Sn<sub>2</sub>VTe<sub>4</sub> (space group #2) / GGA-PBEsol / V/N 28.3 Å³ per atom
PtMn<sub>8</sub> (space group #139) / GGA-PBEsol / V/N 10.9 Å³ per atom
Rb<sub>2</sub>AgP (space group #63) / r²SCAN / V/N 31.3 Å³ per atom
K<sub>2</sub>ZrPoO<sub>6</sub> (space group #123), ordered, space group P4/mmm, 67% unlike pairs / PET-MAD-S 1.6 (machine-learned potential) / V/N 14.1 Å³ per atom
CaS<sub>2</sub>O<sub>5</sub> (space group #15) / MACE-MPA-0+D3(BJ) (machine-learned potential) / V/N 15.7 Å³ per atom
A15 Nb<sub>3</sub>Sn, (110) plane strained biaxially by -2% / HSE12s / V/N 18.2 Å³ per atom [experiment: unstrained Nb3Sn (Pm-3n): volume 18.42 Å³/atom (diffraction)]
Sc<sub>2</sub>GeTe<sub>4</sub> (space group #119) / GGA-PBEsol / V/N 28.0 Å³ per atom
Mg<sub>2</sub>RuH<sub>6</sub> (space group #225), +2% strain applied along the [111] axis / GGA-PBEsol / V/N 8.0 Å³ per atom
B4NP2As (space group P3m1), at 2.5 GPa / r²SCAN0 / V/N 10.5 Å³ per atom
BaSr<sub>3</sub>O<sub>3</sub> (space group #160) / GGA-PBEsol / V/N 27.0 Å³ per atom
Na<sub>3</sub>AsS<sub>4</sub> (space group #121) / PET-OMAD-S (machine-learned potential) (remark: doubtful: it relaxed to a cell whose proportions differ from the given one's by over 8%) / V/N 26.6 Å³ per atom
Ba<sub>2</sub>SnOS<sub>3</sub> (space group #71) / r²SCAN / V/N 24.3 Å³ per atom